* rhombohedral Cs₂HgS₂O₆ (R3̄m): BLYP heat of formation -1.44 eV/atom
* orthorhombic GeSn₃O₈ (Pmmm): MACE-MPA-0 (machine-learned potential) (remark: doubtful: it relaxed to a cell whose proportions differ from the given one's by over 8%) heat of formation -1.48 eV/atom
* Sc2Ge2Te5 (P3m1), P3m1 order with 36% unlike pairs: DFT (LDA) (remark: doubtful: it includes the strain energy of another functional's geometry) heat of formation -0.66 eV/atom
* orthorhombic HfZr₃O₈ (Immm): DFT (LDA) (remark: doubtful: it includes the strain energy of another functional's geometry) heat of formation -3.77 eV/atom
* orthorhombic TiNbAl₆ (Cmmm), -0.5% [100] uniaxial strain: optB88-vdW density of states within about 0.2 eV of the Fermi energy 0.327 states/eV per atom, strain energy 0.302 meV per atom, uniaxial stress (tension positive) -1.351 GPa
* orthorhombic WRuO₄ (Cmmm), -1.2% (001) biaxial strain: DFT (PBEsol) calculated bandgap energy 0.00 eV
* hexagonal HfZrFe₂Al₂ (P6̄2m): PET-OMat-S (machine-learned potential) volume 15.6 A^3/atom
* triclinic Ga₃Al₃AsP₅ (P1), at p = 1.5 GPa: DFT (PBE) volume 20.9 A^3/atom
* NbSSe (P-3m1), P-3m1 order with 15% unlike pairs: PET-OMat-S (machine-learned potential) (remark: doubtful: it includes the strain energy of another functional's geometry) total energy with respect to the P6̄m2 configuration with 30% unlike-atom pairs 1.543 meV per atom
* tetragonal Hf₅Zr₂C₇ (I4/mmm): DFT (PBEsol) heat of formation -1.00 eV/atom
* hexagonal HfZrN₂ (P6̄m2), -3.6% (0001) biaxial strain: PET-MAD-S 1.6 (machine-learned potential) (remark: without LO-TO splitting) top zone-centre optical mode 676 1/cm
* hcp Nb: revPBE volume 18.9 A^3/atom; vs experiment: Nb (Im-3m): volume = 18.07 Å³/atom (diffraction)
* hexagonal Ni₃Si₂ (P6̄m2): PET-OMat-S (machine-learned potential) heat of formation -0.44 eV/atom; vs experiment: Ni3Si2 (Cmc21): formation enthalpy = -228 kJ/mol (thermochemical value of Oelsen and Samson-Himmelstjerna)
* rhombohedral MgCdCo₂O₄ (R3m): DFT (PBEsol) volume 12.3 A^3/atom
* rock-salt MoN: DFT (PBEsol) heat of formation -0.21 eV/atom; vs experiment: MoN (phase not stated): formation enthalpy = -70 kJ/mol
* orthorhombic BaZnOS (Cmcm), -3% [100] uniaxial strain: DFT (LDA) strain energy 6.154 meV per atom, uniaxial stress (tension positive) -3.564 GPa